Calculations on Ti2VO6 (P42/mnm) with OFR2 yield a largest local spin magnetic moment μ_spin of 0.878 μ_B.
Calculations on a neutral H interstitial in elpasolite cesium sodium yttrium chloride (30-atom supercell) with GGA-PBEsol (remark: doubtful) yield a largest local spin magnetic moment μ_spin of 0.778 μ_B.
Calculations on CrAsSe (P213) with r2SCAN meta-GGA yield a largest local spin magnetic moment μ_spin of 3.072 μ_B.
Calculations on Si replacing As in Rb2SrCaAs2 (P-4m2) (substitution level 1/8) with DD-PBE0 (remark: doubtful: differences from other cells or methods may come from unequal k-meshes, smearings or other settings) yield a largest local spin magnetic moment μ_spin of 0.476 μ_B.
With PBEsol+U, we obtain for Ba6Ni5O15 (R32) a largest local spin magnetic moment μ_spin of 1.769 μ_B.
With HSE03, we obtain for a neutral O interstitial in Cs3IrF6 (C2/m) (30-atom supercell) (remark: doubtful: differences from other cells or methods may come from unequal k-meshes, smearings or other settings) a largest local spin magnetic moment μ_spin of 0.764 μ_B.
With r²SCAN+D3(BJ)-ATM, we obtain for 6H-perovskite Ba3CaRu2O9 (remark: not the ground state; doubtful: a missing or small moment may come from starting with too little spin, or none) a largest local spin magnetic moment μ_spin of 1.116 μ_B.
With r²SCAN+D3(BJ), we obtain for IrIn2BiO8 (Cmmm) (remark: not the ground state) a largest local spin magnetic moment μ_spin of 0.944 μ_B.
Calculations on Rb2MnSe2 (Ibam) with BEEF-vdW (remark: not the ground state) yield a largest local spin magnetic moment μ_spin of 4.282 μ_B.
With HSE06 hybrid DFT, we obtain for the (10-11) surface of corundum-type V2O3 (R-3c) (6.0 Å film) a largest local spin magnetic moment μ_spin of 1.711 μ_B.
Calculations on the (110) surface of HfCrFeAl (F-43m) (8.6 Å film) with r2SCAN meta-GGA (remark: doubtful) yield a largest local spin magnetic moment μ_spin of 3.546 μ_B.
With HSE06 hybrid DFT, we obtain for copper metavanadate (CuV2O6) (P-1) a largest local spin magnetic moment μ_spin of 0.733 μ_B. In the lab, it shows an ordered moment of 0.72 μB (for Cu, assuming one of two possible magnetic structures, extrapolated to 0 K, by neutron diffraction, on a powder).